First-principles data

chalcopyrite ZnGeP2 (I-42d), +0.5% biaxial strain in the (110) plane | DFT-r2SCAN | strain energy per atom: 0.583 meV/atom | mean biaxial stress (tension positive): 0.931 GPa
monoclinic AlIn$_3$S$_6$ (Cm), at 6 GPa | rVV10 | V/N: 20.8 Å^3/atom
monoclinic Sn$_2$Zn (C2/m) | r2SCAN+D3(BJ)-ATM | ΔE$_f$: 0.24 eV atom⁻¹
ceria (CeO2) (Fm-3m), +1.5% uniaxial strain along [001] | revTPSS | V/N: 13.5 Å^3/atom [observed: unstrained CeO2 (Fm-3m): volume = 13.20 Å³/atom (diffraction)]